Simulation summary

Na3LiTe2 [P-4m2] / TASK / calculated energy band gap 4.61 eV
ScLu3Zr2 [P-62m] / DFT-r2SCAN / calculated energy band gap 0.00 eV
D03 Fe3Ge, +1% biaxial strain in the (110) plane / r2SCAN+rVV10 / calculated energy band gap 0.00 eV
AgPb2Br5 [C2/c], at 2 GPa / PBEsol0+SOC / calculated energy band gap 3.01 eV
platinum disulfide [P63mc] / HSE06+D3(BJ) / calculated energy band gap 1.51 eV [observed: PtS2 (P-3m1): band gap 0.7 eV (powder, quoted from Hulliger)]
CsRbBr2F2 [I4mm], at 2 GPa / B3LYP+SOC / calculated energy band gap 3.85 eV
AuInS2 [Pmn21] / DFT (LDA) / calculated energy band gap 0.00 eV
W2Nb [Cmmm] / vdW-DF3-opt2 / calculated energy band gap 0.00 eV
ScAl4P5 [I-4] / DFT-HSE06 / calculated energy band gap 2.48 eV
In2Al5As6Sb [R3m], -2.25% biaxial strain in the (0001) plane, other dimensions held / sX-LDA / calculated energy band gap 0.00 eV
Mg3Zn3SnO8 [C2/m] / DFT-HSE06 / calculated energy band gap 3.61 eV
Li5AuCu4 [Cmmm] / DFT-PBEsol / calculated energy band gap 0.00 eV
zirconium ditelluride [R-3m] / HSE12 / calculated energy band gap 0.00 eV
Mg2SSe [P-4m2], +1.2% uniaxial strain along [001] / vdW-DF2 / calculated energy band gap 2.70 eV
BaFBr [Pnma] / MS0 / calculated energy band gap 5.64 eV [observed: BaFBr (P4/nmm): optical gap 7.6 eV (excitation spectrum threshold)]
Mg3Pt2Au [P4/mmm], +1.5% biaxial strain in the (110) plane, other dimensions held / r2SCAN-L / calculated energy band gap 0.00 eV